Q: What does PBEsol give for Sc2RhPd (Fm-3m)?
A: The resistivity at 300 K is 7.7 μΩ cm.

Task: estimate the r2SCAN result for Mo₃Sb (Pm-3n).
Answer: formation energy 0.10 eV per atom

Q: What does PBEsol give for ScAlSi (P-62m)?
A: The computed band gap is 0.00 eV.

Task: estimate the PBEsol result for RhTeS2 (C2/m) (+1.6% biaxial strain in the (001) plane).
Answer: lowest optical phonon at the zone centre (negative if imaginary) 60.45 cm⁻¹

Task: estimate the r2SCAN result for Rh₂PtGa (P4/mmm) (cell parameters taken from Rh₂PtSn).
Answer: mean distance to the nearest neighbour 2.781 Å and mean distance from the Ga site to its 12 nearest neighbours 2.797 Å

Task: estimate the SOGGA result for WTiPd₄ (P4/mmm).
Answer: formation energy -0.30 eV per atom

Task: estimate the r2SCAN result for YPtAuAg (I-4m2) (uniaxial strain ∥ [001]: +1%).
Answer: lowest optical phonon at the zone centre (negative if imaginary) 87.26 cm⁻¹

Q: What does LDA give for NaBeAs (P-6m2)?
A: The volume is 18.1 Å³ per atom.
In the lab, NaBeAs (P63/mmc) shows a volume of 18.85 Å³/atom (diffraction).

Task: estimate the HSE06 result for HgBe₄S₅ (I-4m2).
Answer: computed band gap 3.15 eV

Task: estimate the PET-OMat-S+D3(BJ) (machine-learned potential) result for B₂PSb (R3m) (uniaxial strain ∥ [0001]: +1%).
Answer: volume 14.7 Å³ per atom

Task: estimate the PBEsol result for Sc3RbCu2O6 (C2/m) (remark: doubtful: it relaxed to a cell whose proportions differ from the given one's by over 8%).
Answer: mean electron effective mass 0.67 electron masses

Task: estimate the PBEsol result for wolframite InTaO₄ (P2/c) (+6.75% shear, axes [100] and [010]).
Answer: static dielectric constant 18.2

Q: What does SCAN give for LuRh₂PtB (P4/mmm)?
A: The formation energy is -0.96 eV per atom.

Task: estimate the SevenNet-0 (machine-learned potential) result for V2GaC (P63/mmc) (+1.5% biaxial strain in the (0001) plane).
Answer: energy relative to the unstrained cell 3.420 meV/atom and mean in-plane stress, positive in tension 2.976 GPa

Q: What does r2SCAN give for W₃Si₂ (P4/mbm)?
A: The density of states within about 0.2 eV of the Fermi level is 0.446 states/eV per atom.

Q: What does MACE-MPA-0 (machine-learned potential) give for VFeF₆ (R-3) (biaxial ε∥ = +2%, (0001) plane) (remark: doubtful: the cell's symmetry or starting geometry may have kept it from a lower structure)?
A: The lowest optical phonon at the zone centre (negative if imaginary) is -34.44 cm⁻¹.

Q: What does SevenNet-l3i5+D3(BJ) (machine-learned potential) give for Sc₃GaO₆ (R-3)?
A: The formation energy is -3.20 eV per atom.

Q: What does r2SCAN give for InGa₂Al₂N₅ (R3m)?
A: The volume is 11.8 Å³ per atom.

Q: What does r2SCAN give for Mg₃Pb₄S₇ (R-3m) (uniaxial strain ∥ [0001]: +0.75%)?
A: The lattice constant a is 3.951 Å, the lattice constant c is 70.60 Å, the density is 5.877 g/cm³, the mean distance to the nearest neighbour is 2.812 Å, the shortest distance from Mg to its first shell of neighbours is 2.674 Å and the longest distance from Mg to its first shell of neighbours is 2.710 Å.

Task: estimate the PET-OMAD-S (machine-learned potential) result for Sr₂Lu₂Cu₂Se₃S₃ (Cm).
Answer: formation energy -1.56 eV per atom

Q: What does MACE-MPA-0 (machine-learned potential) give for CsCd2BO3BrCl (R3) (remark: without LO-TO splitting)?
A: The highest zone-center phonon frequency is 1175 cm⁻¹.

Q: What does r²SCAN+D3(BJ)-ATM give for AgNCO (P2₁/m) (uniaxial strain ∥ [100]: -1.5%)?
A: The energy relative to the unstrained cell is 0.262 meV/atom and the uniaxial stress, positive in tension is -0.393 GPa.

Q: What does HSE06 give for FeAlGe (P4/nmm) (+6.75% shear, axes [110] and [001]) (remark: without LO-TO splitting)?
A: The highest zone-center phonon frequency is 375 cm⁻¹.

Q: What does rVV10 give for 4H-SnS2 (P63mc) (+1.5% shear strain between [1-100] and [11-20])?
A: The lowest optical phonon at the zone centre (negative if imaginary) is 28.13 cm⁻¹.